First-principles data

PBE run on FeNi in R-3m, (10-10) slab, 4.4 Å film finished: mean distance to the nearest neighbour = 2.409 Å, distance between the film's outermost nuclei = 3.332 Å, shortest distance between two atoms = 2.359 Å
r2SCAN run on TiP-type ZrAs in P63/mmc, (11-20) surface, 3.8 Å film finished: work function = 4.59 eV
PBE0@PBE run on vacancy-ordered double perovskite Br₆Rb₂Sn in Fm-3m, (111) slab, 6.1 Å film finished: calculated smallest direct gap = 3.614 eV
HSE06@PBE run on GeHfO₄ in I4₁/a finished: calculated band gap = 5.94 eV
HSE06 run on HfO₄V, slab model of the (010) surface, about 13 Å thick ({110} on the underlying tetragonal axes), with Se for the outermost O finished: net moment = 0.19 μB per atom
PBE+D3(BJ) run on GeS₂Se₂Sn in P2/m finished: energy of mixing from SnGeSe4 and SnGeS4 in the P2/m structure = -0.126 meV/atom
PBEsol run on SiTi, slab model of the (010) surface, about 8 Å thick finished: lattice constant a = 3.615 Å, lattice constant b = 3.783 Å, mean distance to the nearest neighbour = 2.617 Å, height between the outermost atoms = 6.160 Å
PBE run on BaS2 in C2/c finished: calculated widest gap near the Fermi level = 1.548 eV, calculated gap between filled and empty levels = 1.548 eV [experiment: BaS2 (C2/c): band gap = 2.72 eV (nanostructure, diffuse reflectance)]